First-principles data

GW (G₀W₀@PBEsol) gives KLiHfN2 [P-4m2] a theoretical E_gap of 2.59 eV. RPBE gives Nb2O5 [Pmmn] a theoretical E_gap of 2.26 eV. Measurements on Nb2O5 (phase not stated) find a band gap of 3.4 eV (n-type). HSE06@PBE gives the (111) face of diamond (carbon) (14.4 Å film, hydrogen-capped) a theoretical E_gap of 3.32 eV. Measurements on bulk C (diamond, Fd-3m) find a band gap of 5.3 eV (0 K). DFT (PBEsol) gives the (001) face of tetragonal germania (8.7 Å film) a theoretical E_gap of 0.58 eV. When bulk GeO2 (rutile, P42/mnm) is measured, the band gap is 4.68 eV (10 K, optical absorption). DFT (PBE) gives the (110) face of B1 yttrium nitride (8.7 Å film) a theoretical E_gap of 0.00 eV. Experimentally, bulk YN (Fm-3m) has a band gap of 1.5 eV. PBE0 predicts that half-Heusler ScNiSb [F-43m] has a theoretical E_gap of 1.02 eV. When it is measured, the band gap is 0.38 eV (Arrhenius fit of resistivity). DFT (PBE) predicts that scandium aluminate (ScAlO3) [R-3c] has a theoretical E_gap of 3.96 eV. HSE06@PBE gives defect chalcopyrite CdIn2Se4 [I-4] a theoretical E_gap of 1.66 eV. In experiments on CdIn2Se4 (I-4), the band gap is 1.3 eV (β, indirect, absorption edge). DFT-LDA predicts that Na2AgIn3S6 [C2/m] has a theoretical E_gap of 0.68 eV. HSE06@PBE predicts that Na3LiI4 [Pm-3m] has a theoretical E_gap of 4.64 eV. DFT (PBE) gives wurtzite BP [P63mc] a theoretical E_gap of 1.08 eV. Experiment gives BP (adamantine, F-43m) a band gap of 2.0 eV (300 K). DFT (PBE) gives Au4Pb2AsP2Sb [Cm] a theoretical E_gap of 0.00 eV. DFT (PBEsol) gives CdSnAsP [I212121] a theoretical E_gap of 0.00 eV. hybrid DFT (HSE06) gives a 2D form of Sb4Se3Te3 [Pm] (3 layers) a theoretical E_gap of 0.41 eV. Experiment gives bulk Sb2Se1.5Te1.5 (alloy) an optical gap of 0.09 eV (optical properties). DFT (r2SCAN) gives Zn2Sn2Sb3P [P1] a theoretical E_gap of 0.25 eV. r²SCANh predicts that Hg2TeSe [P-4m2] has a theoretical E_gap of 0.29 eV. rev-vdW-DF2 predicts that a 2D form of Ge4SSeTe2 [Pm] (1 layer) has a theoretical E_gap of 0.78 eV. hybrid DFT (HSE06) predicts that a 2D form of ZrSnS2Se2 [Pm] (1 layer) has a theoretical E_gap of 0.32 eV. hybrid DFT (HSE06) gives the (010) face of Sb4SeTe5 [C2/m] (4.2 Å film) a theoretical E_gap of 1.82 eV. DFT-LDA predicts that Hf2ZrAl [Pmm2] has a theoretical E_gap of 0.00 eV. r²SCAN+D3(BJ) gives In2TeSe [R3m] a theoretical E_gap of 0.40 eV. DFT-LDA gives a (110)-oriented film of TiSnS4 (about 8 Å thick (on the ordered crystal's own axes), with Te for the outermost S) (remark: doubtful: the gap is so narrow that the bands may be crossed or inverted) a theoretical E_gap of 0.09 eV. hybrid DFT (HSE06) gives the (010) face of Na3In2CoO6 [C2/m] (14.1 Å film) a theoretical E_gap of 2.89 eV. r²SCAN+rVV10 predicts that a sheet of TaSTe [R3m] (4 layers) has a theoretical E_gap of 0.00 eV. hybrid DFT (HSE06) gives Al6PAs2Sb3 [Pm] a theoretical E_gap of 1.32 eV. DFT (PBE) gives MgHfO3 [R3c] a theoretical E_gap of 5.02 eV. HSE06+D3(BJ) predicts that Bi3SbSeTe5 [Cm] has a theoretical E_gap of 0.90 eV. PBE0@PBE predicts that the (11-20) surface of LiBC [P63/mmc] (8.2 Å film) has a theoretical E_gap of 2.42 eV. PBE+SOC gives a 2D form of MoSeTe [P-3m1] (1 layer) a theoretical E_gap of 1.19 eV. DFT (PBEsol) predicts that the (010) face of Ge2SiN4 [P2_1/m] (4.6 Å film) has a theoretical E_gap of 0.53 eV. DFT (PBE) gives titanium orthosilicate (TiSiO4) [C2] a theoretical E_gap of 3.83 eV. HSE06@PBE predicts that α-cristobalite SiO2 [P41212] has a theoretical E_gap of 7.33 eV. Experiment gives SiO2 (phase not stated) a band gap of 9.0 eV (indirect).